Formula & Symmetry & System & Functional & Remark & Result & expt. \\
\hline
Y2GaAlO6 & P-6m2 & - & GGA-PBEsol & - & lowest optical phonon at the zone centre (negative if imaginary) 106.3 cm⁻¹; mean electronic relative permittivity 4.040; long-wavelength refractive index (mean over directions) 2.010; birefringence (extraordinary less ordinary index) -0.030 & - \\
trigonal PdNa$_{2}$C$_{2}$ & P$\bar{3}$m1, no. 164 & ε$_{biax}$ = -1% in the (0001) plane & GLLB-SC & - & computed smallest direct gap 2.328 eV & unstrained PdNa2C2 (P-3m1): smallest direct gap = 2.09 eV (powder, diffuse reflectance) \\
orthorhombic Bi$_{2}$InAg & Immm, no. 71 & - & GGA-PBE & - & lattice constant a 3.541 Å; lattice constant b 4.678 Å; lattice constant c 13.88 Å; density 9.256 g/cm³; mean distance to the nearest neighbour 3.013 Å; shortest distance from Bi to its first shell of neighbours 3.093 Å & - \\
trigonal ordered WS$_{0.25}$Se$_{1.75}$ & P3m1, no. 156 & under uniaxial strain of +1.2% in the [1$\bar{1}$00] direction & HSE06@PBE & - & computed band gap 1.1 eV & - \\
cubic TlCoCr$_{2}$ & Fm$\bar{3}$m, no. 225 & - & GGA-PBE & - & magnetic moment 2.0 μB per atom & - \\
rhombohedral BiNbLi$_{2}$Se$_{6}$ & R$\bar{3}$, no. 148 & - & r²SCAN & - & density of states within about 0.2 eV of the Fermi level 0.619 states/eV per atom & - \\
tetragonal ordered Zr$_{0.25}$Ti$_{0.75}$O$_{2}$ & P$\bar{4}$m2, no. 115 & - & optB88-vdW & - & hole mass (harmonic mean over directions) 2.124 m_e & - \\
cubic ordered In$_{0.25}$Ga$_{0.75}$As & P$\bar{4}$3m, no. 215 & ε$_{biax}$ = +1.2% in the (001) plane & GFN1-xTB (tight binding) & - & volume 25 Å³ per atom & - \\
SnSSe & - & two-dimensional (2D) nanosheet & PW91 & doubtful & ionization energy 6.1 eV & - \\
trigonal TiMoSTe$_{3}$ & P3m1, no. 156 & - & PBE+D3(BJ) & doubtful & lattice constant c 13.03 Å & - \\
Mg2HfSiO6 & R3 & - & HSE06@PBE & - & computed smallest direct gap 6.695 eV & - \\
NbTaZr$_{2}$S$_{4}$Se$_{4}$ & - & two-dimensional (2D) nanosheet, ε$_{biax}$ = -0.75% in plane & rev-vdW-DF2 & doubtful & density of states within about 0.2 eV of the Fermi level 0.467 states/eV per atom & - \\